* ordered ZnSe$_{0.5}$S$_{0.25}$Te$_{0.25}$ [I$\bar{4}$2m, #121]: PBEsol+D3(BJ)+U average electron effective mass 0.13 m_0
* S1 Se1 W1 [Pmma, #51], neutral V$_{\mathrm{Se}}$, 24-atom cell: r2SCAN+D3(BJ) calculated largest spacing between adjacent energy levels near the Fermi level 0.509 eV, calculated energy gap between occupied and unoccupied states 0.509 eV; vs experiment: S1 Se1 W1 (P3m1): optical gap 1.89 eV (film, 1 layer, 4 K, reflectance contrast and photoluminescence)
* Mg-Sc-Ir compound MgSc$_{3}$Ir$_{2}$, (110)-oriented film, about 9 Å thick (on the ordered crystal's own axes), with Rh for the outermost Ir: HISS calculated energy gap 0.0 eV
* HfRhAs (hafnium rhodium arsenide) [Pnma, #62], (010) face, 7.8 Å film: AM05 (remark: doubtful: it includes the strain energy of another functional's geometry) surface formation energy 2.1 J/m^2